[r²SCAN] ZrTiTaVN2 (Pma2), periodic 2/2 multilayer: ΔE_f = -1.3 eV per atom
[GGA-PBEsol] HgRu2P (Cmcm): ΔE_f = -0.2 eV per atom
[r²SCAN-L] TaNi3Ga2 (P4/mmm) (remark: doubtful: it includes the strain energy of another functional's geometry): ΔE_f = -0.3 eV per atom
[OFR2] BaCo3Pb2 (P6/mmm) (remark: doubtful: it includes the strain energy of another functional's geometry): ΔE_f = 0.3 eV per atom
[GGA-PBEsol] Zr4CuP (P4/mcc): ΔE_f = -0.6 eV per atom
[PET-OMat-S (machine-learned potential)] Mn2FeNi (Cmmm): ΔE_f = 0.0 eV per atom
[WC] ZnCdTi2O6 (R3), periodic 1/1 multilayer (remark: doubtful: it includes the strain energy of another functional's geometry): ΔE_f = -2.5 eV per atom
[rSCAN] HfSc2Au (P4/mmm) (remark: doubtful: it includes the strain energy of another functional's geometry): ΔE_f = -0.4 eV per atom
[r²SCAN] Cs3RbSn4Sb4 (Cm): ΔE_f = -0.4 eV per atom
[GGA-PBEsol] cubic inverse perovskite Sr3SiO: ΔE_f = -1.4 eV per atom
[r²SCAN] Co2NiCuAl2In2 (Pmm2), periodic 1/1 multilayer (remark: doubtful: it includes the strain energy of another functional's geometry): ΔE_f = -0.1 eV per atom
[LDA] L12 VIr3 (remark: doubtful: it includes the strain energy of another functional's geometry): ΔE_f = -0.5 eV per atom
[GGA-PBEsol] CrRu2ZnGa (Pmmn), periodic 2/2 multilayer: ΔE_f = -0.1 eV per atom
[HSE] Ti6SnPb (P-3), periodic 3/3 multilayer: ΔE_f = -0.2 eV per atom
[r²SCAN] TiNbC (P-3m1), periodic 4/4 multilayer: ΔE_f = -0.7 eV per atom
[r²SCAN] BaSrNi2Zn2Si2Ge2 (P2), periodic 2/2 multilayer: ΔE_f = -0.4 eV per atom
[MS2] Hf2C (P-3m1) (remark: doubtful: it includes the strain energy of another functional's geometry): ΔE_f = -0.6 eV per atom
[MACE-MPA-0 (machine-learned potential)] LaSc3As2P2 (Cmmm), periodic 1/1 multilayer: ΔE_f = -1.4 eV per atom
[LDA] KScO2 (P63/mmc): ΔE_f = -3.1 eV per atom
[r²SCAN] Hf2CoPt (P21/m): ΔE_f = -0.8 eV per atom
[PET-OMAD-S (machine-learned potential)] Ca2Pt2Cd (Immm): ΔE_f = -0.8 eV per atom
[GGA-PBEsol] Zr2Ti2Mn3Rh (P4/mmm), 4 + 4 superlattice (remark: doubtful: it relaxed to a cell whose proportions differ from the given one's by over 8%): ΔE_f = -0.3 eV per atom
[r²SCAN] SrO2 (C2/c): ΔE_f = -2.1 eV per atom; vs experiment: SrO2 (I4/mmm): formation enthalpy = -633.6 kJ/mol (298 K, Kubaschewski thermochemical tables)
[HSE] cubic perovskite KNbO3: ΔE_f = -2.6 eV per atom; vs experiment: KNbO3 (orthorhombic perovskite, Amm2): formation enthalpy = -2.769 eV/atom (powder, 298 K, oxide melt solution calorimetry with thermochemical cycle)